Simulation summary

At the DFT (PBEsol) level, Tl₄Ta₂S₁₁ (P1̄) shows an E_form of -0.57 eV atom⁻¹.

At the optB86b-vdW level, sylvanite AgAuTe₄ shows an E_form of -0.05 eV atom⁻¹.

At the r²SCAN+D3 level, kagome CsTi₃Bi₅ shows an E_form of -0.38 eV atom⁻¹.

At the DFT (PBEsol) level, foordite SnNb₂O₆ shows an E_form of -2.43 eV atom⁻¹.

Experimentally, AuSn4 (η, Aea2) has a formation enthalpy of -38.7 kJ/mol (273 K). According to rVV10, eta-AuSn4 (Ccce) has an E_form of -0.07 eV atom⁻¹.

At the revPBE+D3 level, SrBi₂O₆ (P3̄1m) shows an E_form of -1.36 eV atom⁻¹.

Experiment gives K2Si2O5 (Cc) a formation enthalpy of -2508.7 kJ/mol (monoclinic, 298 K). At the rVV10 level, K2Si2O5 (Cc) shows an E_form of -2.63 eV atom⁻¹.

At the revPBE level, fergusonite LaNbO₄ (C2/c) shows an E_form of -3.01 eV atom⁻¹.

Experimentally, ScPt3 (Pm-3m) has a formation enthalpy of -380 kJ/mol. According to DFT (PBEsol), L12 ScPt3 (Pm-3m) has an E_form of -1.07 eV atom⁻¹.

Experiment gives ZnGeAs2 (I-42d) a formation enthalpy of -73.2 kJ/mol. According to r²SCAN+D3, chalcopyrite ZnGeAs₂ (I4̄2d) has an E_form of -0.22 eV atom⁻¹.

At the r²SCAN+rVV10 level, KAg₂PS₄ (I4̄2m) shows an E_form of -0.59 eV atom⁻¹.

According to BLYP, half-Heusler LuPtBi (F4̄3m) has an E_form of -1.01 eV atom⁻¹.

At the revPBE level, ZrB12 (Fm-3m) shows an E_form of -0.22 eV atom⁻¹.

According to LAK, Ni₂NbAl (Fm3̄m) has an E_form of -0.39 eV atom⁻¹.

At the LAK level, L12 FeNi₃ shows an E_form of -0.14 eV atom⁻¹.

At the hybrid DFT (HSE06) level, xenotime YPO₄ shows an E_form of -3.19 eV atom⁻¹.